alpha-PbF2 (Pnma) by CHGNet 0.3.0 (machine-learned potential) → volume 16.9 Å³/atom [observed: volume = 16.01 Å³/atom (diffraction)]
metallic silver by LDA → volume 16.1 Å³/atom [observed: volume = 17.05 Å³/atom (293 K, diffraction)]
TiVCo$_{2}$Si$_{2}$ (P2$_{1}$/m) by MACE-MPA-0 (machine-learned potential) → volume 12.6 Å³/atom
SnSi$_{2}$ (Cm) by GFN1-xTB (tight binding) → volume 25.1 Å³/atom
CdAlInTe$_{4}$ (I$\bar{4}$) by PBE → volume 35.2 Å³/atom
NaGaBr4 (Cmcm) by LDA → volume 30.9 Å³/atom
rhombohedral elemental bismuth by PBE → volume 36.8 Å³/atom [observed: volume = 35.38 Å³/atom (diffraction)]
CsRbY2Cd2N4 (P222) by optB88-vdW → volume 25.1 Å³/atom